SCAN+rVV10 predicts that PbSr2S3 (P-3m1) has an electron band mass of 0.35 m₀. GGA-PBEsol predicts that rhombohedral barium titanium oxide (R3m) has a lowest zone-center optical phonon frequency (negative if imaginary) of 163.4 cm^-1, an average κL at 300 K of 6.171 W/m-K, a κL perpendicular to c at 300 K of 6.339 W/m-K, a c-axis component of the lattice thermal conductivity tensor at 300 K of 5.835 W/m-K and a mean phonon thermal conductivity κph at 300 K, excluding phonon-isotope scattering of 6.194 W/m-K. In the lab, BaTiO3 (P4mm) shows a thermal conductivity of 3 W/(m K) (ceramic), a thermal conductivity of 5.5 W/(m K) (in the basal plane, 300 K, steady state) and a thermal conductivity of 2.7 W/(m K) (single crystal, along c, 295 K, scanning thermal microscopy).